According to PBE, a cadmium substitutional on zinc (CdZn) in rhombohedral Mg2Cu3Zn (R-3m) (1 out of 4) (remark: doubtful) has an average DOS within approximately ±0.4 eV of the Fermi level of 0.392 states/eV per atom. According to LDA, monoclinic Ta2TiVO8 (Cm) has a mean separation ⟨d⟩ between tantalum and its 6 closest neighbors of 1.987 angstrom. At the MACE-MPA-0+D3(BJ) (machine-learned potential) level, ScAlN2 (Pmn21) shows an atomic volume of 11.7 Å^3/atom. At the SevenNet-0 (machine-learned potential) level, rhombohedral KLiTa2O6 (R3) shows a formation energy from the elements of -2.67 eV atom⁻¹. At the PBE level, the (0001) surface of YGa3 (P63/mmc) (9.0 Å film) (remark: doubtful: it includes the strain energy of another functional's geometry) shows a specific surface energy of 0.96 J/m2. According to HSE06, CdI2-type hafnium disulphide (+3% biaxial strain in the (0001) plane) has a calculated max. energy gap near EF of 1.920 eV and a calculated E_LUMO − E_HOMO of 1.920 eV. Experiment gives HfS2 (P-3m1) a band gap of 1.96 eV (n-type). According to PET-OMat-S (machine-learned potential), Mn2RuPtP2 (Pmn21) has a lowest ω_opt(Γ) (< 0 if imaginary) of 64.98 cm-1. According to PBEsol+D3(BJ), an indium substitutional on germanium (InGe) in monoclinic GeSi2N4 (P21/m) (1 out of 4) (remark: doubtful: the moment doesn't fit the electron count, so bands are partly filled on this k-mesh) has a total spin moment ms of the cell of 0.683 μ_B and a highest spin moment of any atom of 0.072 μ_B. At the PET-OMat-S (machine-learned potential) level, B2 ruthenium monosilicide shows a formation energy from the elements of -0.62 eV atom⁻¹. Experiment gives RuSi (phase not stated) a formation enthalpy of -15.9 kcal/mol (298 K). According to PET-OMat-S+D3(BJ) (machine-learned potential), Ga3Al5Sb7As (P1) has a G_Hill of 29.68 GPa, a modulus of elasticity (Hill average) of 75.32 GPa, a maximum zone-centre phonon frequency ω_max of the modelled cell of 339.4 cm-1, an enthalpy of mixing ΔH_mix from the Cm end members Ga3Al5Sb8 and Ga3Al5As8 of 12.25 meV per atom, a polycrystalline Poisson's ratio ν (Hill average) of 0.269 and an empirical-model Hv of 4.481 GPa. At the EAM (force field) level, orthorhombic TaMo (Cmmm) shows an atomic volume of 16.6 Å^3/atom. At the revPBE level, Co2ZrSi2 (I4/mmm) (remark: doubtful: it includes the strain energy of another functional's geometry) shows a formation energy from the elements of -0.75 eV atom⁻¹. At the PBEsol level, a neutral missing nitrogen atom (VN) in hexagonal ordered Hf0.5Zr0.5N (P-6m2) (36-atom cell, μi = μi(pure element)) shows a ΔEf of 3.72 eV. According to r²SCAN, the (11-20) surface of trigonal GaAl2AsSb2 (P3m1) (d_slab = 8.6 Å) has an ionization potential of 5.12 eV. According to PW91, the (100) surface of Li4NiPdAs4 (C2/m) (12.6 Å film) has a WF of 3.36 eV. At the PBE level, a nitrogen substitutional on oxygen (NO) (site 5 of 6) in monoclinic ordered Mg0.5Zn0.5O (Cm) (5.56% N-doped) shows a total spin moment ms of the cell of 0.998 μ_B and a highest spin moment of any atom of 0.491 μ_B. At the PBEsol level, C14 ZrMn2 (P63/mmc) shows a total magnetic moment per atom of 0.32 Bohr magnetons per atom. At the PBEsol level, tetragonal SrMg2Ag (P4/mmm) shows an average DOS within approximately ±0.4 eV of the Fermi level of 0.577 states/eV per atom. According to LDA, rhombohedral aluminium oxide (R3m) has a calculated min. direct gap of 4.179 eV. As measured, Al2O3 (α (sapphire), R-3c) has a band gap of 8.8 eV. At the PBE level, the (010) surface of sinoite (disilicon dinitride oxide) (d_slab = 11.0 Å) shows a CBM depth below vacuum of 3.32 eV. According to LDA, Hf3Zn2CoGa3 (P-6) (remark: doubtful: it includes the strain energy of another functional's geometry) has a formation energy from the elements of -0.43 eV atom⁻¹. According to PBEsol+D3, the (100) surface of rutile magnesium fluoride (d_slab = 9.4 Å) has a CBM depth below vacuum of 2.91 eV. According to MACE-MPA-0+D3(BJ) (machine-learned potential), WZ indium(III) arsenide has an atomic volume of 28.8 Å^3/atom. In experiments on InAs (F-43m), the volume is 27.79 Å³/atom (diffraction). At the HSE06@PBE level, a freestanding sheet of trigonal HfSSe (P3m1) (5-layer-thick film) shows a calculated min. direct gap of 2.494 eV. According to HSE06@PBE, the (110) surface of halite (table salt) (d_slab = 7.9 Å) has an ionization potential of 7.34 eV. In the lab, NaCl (Fm-3m) shows an ionisation energy of 9 eV. At the LDA level, a neutral missing nitrogen atom (VN) (site 2 of 2) in phenacite-type germanium(IV) nitride (28-atom simulation cell) shows a calculated max. energy gap near EF of 0.318 eV and a calculated E_LUMO − E_HOMO of 0.000 eV. At the PBEsol level, N substituting for O (site 1 of 4) in HfZrSi2O8 (P-4m2) (12.5% N) shows a total spin moment ms of the cell of 1 μ_B and a highest spin moment of any atom of 0.529 μ_B. At the PBEsol level, neutral antisite arsenic on the phosphorus sublattice (AsP) (next to 4 Al) in orthorhombic Al7GaP4As4 (Pmm2) (32-atom simulation cell) shows a calculated E_LUMO − E_HOMO of 1.176 eV. At the r²SCAN+SOC level, cubic Tl2WCl6 (Fm-3m) shows an average DOS within approximately ±0.2 eV of the Fermi level of 1.048 states/eV per atom. At the PBE level, the (11-20) surface of MgHgZnTe3 (P3m1) (6.7 Å film) shows a specific surface energy of 0.29 J/m2. At the HSEsol level, the (10-10) surface of wurtzite aluminum nitride (d_slab = 5.4 Å) shows an ionization potential of 6.56 eV. When AlN (P63mc) is measured, the ionisation energy is 9.5 eV (air-exposed epitaxial film, unchanged after sputter and anneal, synchrotron ARUPS). At the PET-MAD-S 1.6 (machine-learned potential) level, neutral antisite sulfur on the selenium sublattice (SSe) in a sheet of TiSSe (36-atom cell, μi = μi(pure element)) shows a ΔEf of -0.34 eV.